Simulation summary

SnGeC2 (P63mc) by GLLB-SC → calculated band gap 1.69 eV
CdSnCs<sub>2</sub>I<sub>6</sub> (P4/m) by PBE0 → calculated band gap 1.97 eV
ordered Mg<sub>0.5</sub>Cd<sub>0.25</sub>Zn<sub>0.25</sub>Se (C2/m) by GGA-PBE → calculated band gap 0.48 eV
AuSb<sub>4</sub> (Ccce) by r2SCAN+rVV10 → calculated band gap 0.00 eV
Bi<sub>2</sub>Te<sub>2</sub>Se, 2D slab, two layers, parallel, Te over Te by PBE+D3(BJ) → calculated band gap 0.68 eV
GaBiSb2Se6 (P1), 1 + 1 superlattice by RPBE → calculated band gap 1.18 eV
ordered In<sub>0.5</sub>Ga<sub>0.25</sub>Al<sub>0.25</sub>P (Pmm2) by GLLB-SC → calculated band gap 2.60 eV; vs measured: In0.5Ga0.25Al0.25P (alloy, F-43m): band gap = 2.25 eV (disordered alloy, at direct-indirect crossover composition)
InGaSe2, sheet by HSE → calculated band gap 2.45 eV
Ti2MoWSe8 (P-6m2), 2 + 2 superlattice by DFT-LDA → calculated band gap 0.00 eV
ordered AlAs<sub>0.5</sub>P<sub>0.5</sub> (R3m), 2 + 2 superlattice by GW (G₀W₀@PBEsol) → calculated band gap 1.97 eV
Cd4TeSSe2 (P3m1), 1 + 1 superlattice by HSE → calculated band gap 0.60 eV
FeRuCo2Ni2 (Pm), 1 + 1 superlattice by DFT-LDA → calculated band gap 0.00 eV
H<sub>2</sub>CaCdO<sub>2</sub>Cl<sub>2</sub> (P3m1), 1 + 1 superlattice by GGA-PBE → calculated band gap 3.14 eV
SnS2, sheet, two layers, turned 180°, S over Sn by HSE → calculated band gap 2.28 eV
Ga<sub>2</sub>InN<sub>3</sub> (Imm2) by HSE06@PBE → calculated band gap 1.62 eV
HfGe (P6<sub>3</sub>/mmc) by r²SCAN → calculated band gap 0.00 eV; vs measured: HfGe (Pnma): band gap = 0 eV (metallic, no gap)
cubic SnKI<sub>3</sub> by HSE06@PBE → calculated band gap 0.88 eV
GeSe, sheet, two layers, turned 180°, Ge over Ge by HSE06@PBE → calculated band gap 1.56 eV
MoSe<sub>2</sub>, 2D slab, two layers, parallel, Se over Mo by PBE+D3(BJ) → calculated band gap 1.09 eV
B3 AlP by GLLB-SC → calculated band gap 2.83 eV; vs measured: band gap = 2.45 eV (300 K, indirect absorption edge)
BiNbLi<sub>2</sub>O<sub>6</sub> (R32), 2 + 2 superlattice by GGA-PBE → calculated band gap 1.27 eV
CoFeB<sub>2</sub> (Amm2) by WC → calculated band gap 0.00 eV
ZrHfCN (P-6m2), 4 + 4 superlattice by GGA-PBEsol → calculated band gap 0.00 eV
HfZrS2Se2 (P3m1), 1 + 1 superlattice by HSE06@PBE → calculated band gap 1.30 eV
zinc blende GaP (F-43m) by GW (G₀W₀@PBE) → calculated band gap 2.08 eV; vs measured: band gap = 2.3 eV (zinc-blende, indirect)
VTiMoNbSi<sub>4</sub> (Pmm2), 2 + 2 superlattice by r²SCAN → calculated band gap 0.00 eV
ordered In<sub>0.25</sub>Ga<sub>0.25</sub>Al<sub>0.5</sub>P (Pm), 1 + 1 superlattice by GW (G₀W₀@PBE) → calculated band gap 2.05 eV
Tl<sub>2</sub>O, 2D slab, two layers, parallel, Tl over Tl by HSE06@PBE → calculated band gap 1.12 eV
Sn4SSe3 (Pm) by GW (G₀W₀@PBE) → calculated band gap 0.87 eV; vs measured: Sn4SSe3 (alloy, Pnma): band gap = 0.94 eV (300 K)
ordered GaP<sub>0.5</sub>Sb<sub>0.25</sub>As<sub>0.25</sub> (Cm), 1 + 1 superlattice by HSE06@PBE → calculated band gap 0.80 eV
AlGaCO (P3m1) by GGA-PBE → calculated band gap 0.00 eV
InAgCu<sub>2</sub> (P4/mmm) by PBE+D4 → calculated band gap 0.00 eV